Crystal; Symmetry; System; Method; Remark; Result; observed
rhombohedral InNa3I6; R-3; -; r2SCAN+D3(BJ)-ATM; -; mean electron mass 0.62 electron masses; -
monoclinic Al2SiGeTe6; Cm; -; LDA; -; "hole mass (harmonic mean over directions) 0.338 m_e; shear modulus (Hill average) 17.12 GPa; Young's modulus (Hill average) 43.18 GPa; highest zone-centre vibration of the computed cell 402.4 cm⁻¹; Poisson's ratio (Hill average) 0.261"; -
tetragonal MoW5; P4/mmm; fixed Nb5Mo cell; HSE; -; lowest optical phonon at the zone centre (negative if imaginary) 85.50 cm⁻¹; -
monoclinic Nb2LuYO8; C2; -; MACE-MPA-0 (machine-learned potential); -; "shear modulus (Hill average) 61.17 GPa; Young's modulus (Hill average) 160.6 GPa; highest zone-centre vibration of the computed cell 779.7 cm⁻¹; energy of mixing from YNbO4 and LuNbO4 in the C2/c structure 3.121 meV/atom; Poisson's ratio (Hill average) 0.313; longitudinal speed of sound in a polycrystal 5.924 km/s"; -
tetragonal AlHg2AgSe4; I-42m; -; CAM-B3LYP; -; volume 27 Å³ per atom; -
triclinic SnZn2SiSb2P2; P1; -; GGA-PBEsol; -; mean electron mass 0.30 electron masses; -
AgLiHgSiTe4; I-4; -; Hartree-Fock+SOC; -; volume 34 Å³ per atom; -
monoclinic Bi2CaS3O; Cm; -; LDA; -; lowest optical phonon at the zone centre (negative if imaginary) 45.65 cm⁻¹; -
trigonal MoTiSSe3; P3m1; +1.6% biaxial strain in (0001), no Poisson relaxation; rVV10; -; "density of states within about 0.2 eV of the Fermi level 0.447 states/eV per atom; energy relative to the unstrained cell 6.306 meV/atom; mean in-plane stress, positive in tension 2.825 GPa"; -
cubic InZnCuTi; F-43m; -; GGA-PBEsol; -; volume 15 Å³ per atom; -
CaSnO3; C2/m; -; r²SCAN; -; "lowest optical phonon at the zone centre (negative if imaginary) 64.51 cm⁻¹; mean electronic relative permittivity 3.584; long-wavelength refractive index (mean over directions) 1.893"; -
Ge5Si; P3m1; +0.8% uniaxial strain along [0001]; LDA; -; calculated smallest direct gap 0.180 eV; -
tetragonal Ru2Y2GeSi; P4mm; pressure: 4 GPa; PBEsol+SOC; -; density of states within about 0.2 eV of the Fermi level 0.708 states/eV per atom; -
Sc4PbGe3; Cm; -; PET-OMAD-S (machine-learned potential); -; volume 20 Å³ per atom; -
SrAlGaPo4; I222; -; PET-MAD-S 1.6+D3(BJ) (machine-learned potential); without LO-TO splitting; top optical phonon 303 cm⁻¹; -
rhombohedral Zn5S2Se3; R3m; -; HSE; -; calculated band gap 2.5 eV; ZnS0.4Se0.6 (alloy, F-43m): band gap = 2.83 eV (film, optical transmittance)
trigonal In2Ag2MgLa; P-3m1; fixed SrMgAg2In2 cell; WC; -; calculated band gap 0.0 eV; -
monoclinic AuLaSe2; C2/m; -1% isotropic strain within the (001) plane; GGA-PBEsol; doubtful; "mean electronic relative permittivity 9.126; long-wavelength refractive index (mean over directions) 3.021"; -
Pd2FeAu; P4/mmm; -; GGA-PBEsol; -; net moment 0.9 μB per atom; -
orthorhombic ZnCdTe2; Pmm2; -; RS-DDH; -; calculated smallest direct gap 1.692 eV; -
MgZn2AsClI2; Pm; -; r²SCAN; -; calculated band gap 2.2 eV; -
TaIrGe; F-43m; -; r²SCAN; -; volume 18 Å³ per atom; -
rhombohedral ZrYAs2; R-3m; fixed YZrP2 cell; r²SCAN; -; "density of states within about 0.2 eV of the Fermi level 0.378 states/eV per atom; mean Fermi velocity 6.441 10⁵ m/s"; -
orthorhombic Zn3MgO4; Pmmm; -; GGA-PBEsol; -; calculated band gap 1.2 eV; Zn3MgO4 (alloy, P63mc): band gap = 3.83 eV (film, optical absorption)